Simulation summary

Formula & Symmetry & lab value & Functional & Remark & Result \\
\hline
ZnCl2 (zinc chloride) & Pnma & - & hybrid DFT (HSE06) & - & computed bandgap energy 5.23 eV \\
WC & Fm-3m & WC (P-6m2): shear modulus 280 GPa; WC (hexagonal, P-6m2): Young's modulus 720 GPa & DFT (r2SCAN) & - & G 170 GPa; Young's modulus of elasticity 445 GPa \\
alpha-samarium metaborate & - & - & PBE0 & 4f levels left out & computed minimum vertical gap between the valence and conduction bands 8.27 eV \\
Cd1 Fe1 Mo2 O8 & P2 & - & r2SCAN+U & - & largest atomic magnetic moment 3.44 μ_B; magnetisation μ0M 0.00 T; energy gain of the FM state over the most stable alternative spin configuration -2 meV per magnetic atom \\
Au2 Cr1 O6 & C2/c & - & DFT-PBE & - & volume 25.8 Å³/atom \\
Cr7Mo2N10 & P2/m & - & DFT (r2SCAN) & - & magnetization M 0.00 μ_B/atom \\
Co2 Ga1 Ge1 Rh4 & R-3m & - & DFT-PBE & - & volume 13.4 Å³/atom \\
Cr1 H9 Pu1 & P-6m2 & - & DFT (r2SCAN) & - & volume 6.9 Å³/atom \\
C1 I1 La2 N3 & Cmmm & - & hybrid DFT (HSE06) & - & computed minimum vertical gap between the valence and conduction bands 3.12 eV \\
F7 Mg1 Nb1 & Imma & - & DFT (r2SCAN) & - & computed minimum vertical gap between the valence and conduction bands 4.76 eV \\
CaO (calcium oxide) & - & volume 13.91 Å³/atom (diffraction) & DFT (r2SCAN) & - & volume 13.8 Å³/atom \\
B6 Ba2 O12 Zn1 & R-3 & - & DFT (r2SCAN) & - & mass density 4.13 g/cc; energy relative to the most stable decomposition products 14 meV per atom; cohesive energy of the solid 6.37 eV/atom \\